First-principles data

crystal, symmetry, system, experiment, functional, remark, volume [Å³/atom]
Mo3Se4Te2, P3m1, at 1 GPa, -, rev-vdW-DF2, -, 22.3
SrTiH4, R-3m, at 6 GPa, -, PET-MAD-S 1.6 (machine-learned potential), -, 9.9
URe2, Fd-3m, -, URe2 (P63/mmc): volume 18.24 Å³/atom (diffraction), HSE06 hybrid DFT, doubtful, 18.2
SiTe₂, P2₁/c, -, -, PET-OMat-S (machine-learned potential), -, 34.9
La₂Au₆Al, P-3m1, +0.8% uniaxial strain along [0001], -, r2SCAN meta-GGA, -, 21.7
In₅PSb₄, I-4, at 3 GPa, -, mBEEF, -, 31.1
BaCaSn2O6, P4/mmm, -, -, DFT (PBEsol), -, 13.5
ZnGaNO, Pca21, -, -, r2SCAN meta-GGA, -, 11.7
C₄H₁₂AuN₂O₆, C2/c, -, -, HSE06+D3(BJ), -, 8.6
PtGe₄S₂Te₃, Cm, -, -, SevenNet-l3i5 (machine-learned potential), -, 24.6
Hf3PdCoCuAl3, P-6, -, -, r2SCAN meta-GGA, -, 16.1
Rb3AsS4, I-43m, -, -, DFT (PBEsol), -, 30.8
reidite (ZrSiO₄), I4₁/a, at 16 GPa, ZrSiO4 (I41/a) at ambient pressure: volume 9.81 Å³/atom (diffraction), DFT (PBEsol), -, 9.2
HfV₂C₂, Immm, -, -, r2SCAN meta-GGA, -, 12.0
ZnAg, Fd-3m, -, ZnAg (Pm-3m): volume 15.72 Å³/atom (diffraction), DFT (PBEsol), -, 15.4
Sr₂HfPt₄Ga₃, P-4m2, -, -, r2SCAN meta-GGA, -, 20.4